DFT results

Al₃N₂P in P3m1; GGA-PBE (remark: without LO-TO splitting); highest optical phonon frequency at Γ 689 cm^-1
WMo₂Si₆ in C222; PET-MAD-S 1.6 (machine-learned potential) (remark: without LO-TO splitting); highest optical phonon frequency at Γ 417 cm^-1
BAlSb₂ in P4̄m2; MACE-MPA-0 (machine-learned potential) (remark: without LO-TO splitting); highest optical phonon frequency at Γ 408 cm^-1
Sr₂ZrPbO₆ in P4/mmm; MACE-MPA-0 (machine-learned potential) (remark: without LO-TO splitting); highest optical phonon frequency at Γ 701 cm^-1
Be in P6₃/mmc, pressurized to 16 GPa; PET-OMAD-S (machine-learned potential) (remark: without LO-TO splitting); highest optical phonon frequency at Γ 817 cm^-1
tetragonal GeO₂, uniaxially strained by +1.6% along [100], zero transverse strain; WC (remark: without LO-TO splitting); highest optical phonon frequency at Γ 789 cm^-1; vs measured: unstrained GeO2 (rutile-type, P42/mnm): highest zone-centre phonon = 873 cm⁻¹ (300 K, micro-Raman spectroscopy)
4H-SiC, uniaxial [112̄0] strain of +2%; RPBE+D3 (remark: without LO-TO splitting); highest optical phonon frequency at Γ 898 cm^-1; vs measured: unstrained SiC (3-layer polytype, F-43m): highest zone-centre phonon = 795 cm⁻¹ (Raman)
CSi₃ in P3m1; GFN1-xTB (tight binding) (remark: without LO-TO splitting); highest optical phonon frequency at Γ 631 cm^-1
GeSi₃O₈ in C2, pressurized to 8 GPa; rigid-ion Morse (force field) (remark: without LO-TO splitting); highest optical phonon frequency at Γ 1083 cm^-1
matlockite-type SrFCl in P4/nmm; r²SCAN (remark: without LO-TO splitting); highest optical phonon frequency at Γ 315 cm^-1
IrCu in Pm3̄m; PET-OMAD-S (machine-learned potential) (remark: without LO-TO splitting); highest optical phonon frequency at Γ 245 cm^-1
hexagonal-diamond Ge, pressurized to 1.5 GPa; r²SCAN (remark: without LO-TO splitting); highest optical phonon frequency at Γ 305 cm^-1; vs measured: Ge (4-layer polytype, P63/mmc) at ambient pressure: highest zone-centre phonon = 299 cm⁻¹ (powder, Raman)